Benchmark for spinel MnCr2S4 (Fd-3m)

Lattice constant a: calculated: r²SCAN 10.1 Å; AM05 9.876 Å; MS2 10.08 Å; vdW-DF2 10.3 Å; DFT-LDA 9.691 Å; rev-vdW-DF2 9.977 Å; GGA-PBE 10.04 Å; PBE0 10.15 Å; optB88-vdW 10.04 Å; OFR2 9.975 Å; revPBE 10.16 Å; HSE 10.15 Å; rVV10 10.08 Å; GGA-PBEsol 9.859 Å | expt.: 10.129 Å (spinel); 10.116 Å (X-ray diffraction of powdered crystals)
Curie-Weiss temperature: calculated: r²SCAN 37 K | expt.: -10 K (fit above 300 K); -27 K (spinel, linear extrapolation of inverse susceptibility up to 800 K)
Net moment: calculated: DFT-LDA 0.143 μB/atom; B3LYP 0.857 μB/atom; PBE0 1.571 μB/atom; r²SCAN 0.857 μB/atom; GGA-PBEsol 0.143 μB/atom; HSEsol 1.571 μB/atom; BLYP 0.143 μB/atom; r²SCANh 1.571 μB/atom; HSE 1.571 μB/atom; rev-vdW-DF2 0.143 μB/atom; optB88-vdW 0.143 μB/atom; GGA-PBE 0.143 μB/atom; OFR2 0.143 μB/atom; r²SCAN+D4 0.857 μB/atom | expt.: 0.186 μB (saturation moment per atom, spinel, low temperature, canted Mn sublattice)